intermetallic PtCu2Al (Cmmm) by EAM (force field) (remark: doubtful: it relaxed to a cell whose proportions differ from the given one's by over 8%; without LO-TO splitting) → highest Γ-point phonon frequency 313 cm⁻¹
SnSi7C8 (P3m1) by PET-OMat-S+D3(BJ) (machine-learned potential) (remark: without LO-TO splitting) → highest Γ-point phonon frequency 920 cm⁻¹
intermetallic Au2In (P6_3/mmc) by PBE (remark: without LO-TO splitting) → highest Γ-point phonon frequency 153 cm⁻¹
Li4PbSe2I2 (P4/mmm), +1.2% uniaxial strain along [100] by PBE (remark: without LO-TO splitting) → highest Γ-point phonon frequency 408 cm⁻¹
intermetallic CoAgAl2 (P4/mmm), -1% uniaxial strain along [001] by r2SCAN (remark: without LO-TO splitting) → highest Γ-point phonon frequency 367 cm⁻¹
intermetallic TiAl (P-6m2), +1% biaxial strain in the (0001) plane by PBE (remark: without LO-TO splitting) → highest Γ-point phonon frequency 337 cm⁻¹
w-BN (P63mc), +1.5% biaxial strain in the (0001) plane, other dimensions held by PET-OMAD-S (machine-learned potential) (remark: without LO-TO splitting) → highest Γ-point phonon frequency 1099 cm⁻¹ [experiment: unstrained BN (hexagonal, AA' stacking, P63/mmc): highest zone-centre phonon 1366 cm⁻¹ (Raman spectroscopy)]
Co3Ni2Si10 (C2/m) by PET-OMat-S (machine-learned potential) (remark: without LO-TO splitting) → highest Γ-point phonon frequency 381 cm⁻¹
intermetallic Ta2NbAl9 (Fmmm) by PET-OMat-S (machine-learned potential) (remark: without LO-TO splitting) → highest Γ-point phonon frequency 378 cm⁻¹
potassium yttrium sulfide (KYS2) (R-3m), at 1 GPa by PBE (remark: without LO-TO splitting) → highest Γ-point phonon frequency 270 cm⁻¹
α-SnO (P4/nmm), -1.5% biaxial strain in the (001) plane by LDA (remark: without LO-TO splitting) → highest Γ-point phonon frequency 497 cm⁻¹
TlAlAs2 (P4/mmm), at 1.5 GPa by PET-MAD-S 1.6 (machine-learned potential) (remark: without LO-TO splitting) → highest Γ-point phonon frequency 249 cm⁻¹
tungsten oxide (WO3) (P4/nmm) by PBE (remark: without LO-TO splitting) → highest Γ-point phonon frequency 1027 cm⁻¹
PtHgPb4 (I422) by SevenNet-0 (machine-learned potential) (remark: without LO-TO splitting) → highest Γ-point phonon frequency 123 cm⁻¹
Hg3S2Se (Cm) by MACE-MPA-0 (machine-learned potential) (remark: without LO-TO splitting) → highest Γ-point phonon frequency 249 cm⁻¹
cadmium copper oxide (CdCu5O6) (Cm) by MACE-MPA-0 (machine-learned potential) (remark: without LO-TO splitting) → highest Γ-point phonon frequency 440 cm⁻¹